{"formula": "Zn2MgO3", "sg": "P3m1, trigonal", "case": "-0.75% isotropic strain within the (0001) plane", "xc": "rigid-ion Morse (force field)", "cell volume per atom [A^3/atom]": 11.7}
{"formula": "Ti2SrPbO6", "sg": "P4mm, tetragonal", "case": "under uniaxial strain of -3% in the [110] direction", "xc": "rVV10", "remark": "doubtful: it relaxed to a cell whose proportions differ from the given one's by over 8%", "cell volume per atom [A^3/atom]": 12.5}
{"formula": "HgPbTe2", "sg": "R3m, rhombohedral", "case": "+3.6% isotropic strain within the (0001) plane", "xc": "r²SCAN+D3(BJ)", "cell volume per atom [A^3/atom]": 39.6}
{"formula": "ordered AgIn0.5Al0.5Se2", "sg": "Aem2, orthorhombic", "xc": "GGA-PBEsol", "cell volume per atom [A^3/atom]": 25.8}
{"formula": "NiFeB", "sg": "Ima2, orthorhombic", "xc": "PET-OMat-S (machine-learned potential)", "cell volume per atom [A^3/atom]": 8.9}
{"formula": "ordered Mg0.5Cd0.25Zn0.25S", "sg": "P4/mmm, tetragonal", "xc": "SevenNet-l3i5 (machine-learned potential)", "cell volume per atom [A^3/atom]": 18.6}
{"formula": "ordered In0.25Ga0.25Al0.5Sb", "sg": "Amm2, orthorhombic", "xc": "TPSS", "cell volume per atom [A^3/atom]": 31.2}
{"formula": "ordered Ta0.25Nb0.75O2", "sg": "C2/m, monoclinic", "case": "under uniaxial strain of -2% in the [100] direction", "xc": "MACE-MPA-0 (machine-learned potential)", "cell volume per atom [A^3/atom]": 12.1}
{"formula": "SnBaS2", "sg": "P2_1/c, monoclinic", "case": "+1% isotropic strain within the (010) plane", "observed": "unstrained SnBaS2 (P21/c): volume = 28.57 Å³/atom (diffraction)", "xc": "PET-OMat-S (machine-learned potential)", "cell volume per atom [A^3/atom]": 31.4}
{"formula": "W2TiTa", "sg": "F-43m, cubic", "xc": "GGA-PBEsol", "cell volume per atom [A^3/atom]": 16.1}
{"formula": "Al2PBi", "sg": "P3m1, trigonal", "case": "+1.6% isotropic strain within the (11-20) plane", "xc": "SevenNet-0 (machine-learned potential)", "cell volume per atom [A^3/atom]": 26.5}
{"formula": "ordered Ge0.7Si0.3", "sg": "R3m, rhombohedral", "case": "+1.6% isotropic strain within the (10-10) plane", "xc": "Tersoff (force field)", "cell volume per atom [A^3/atom]": 22.3}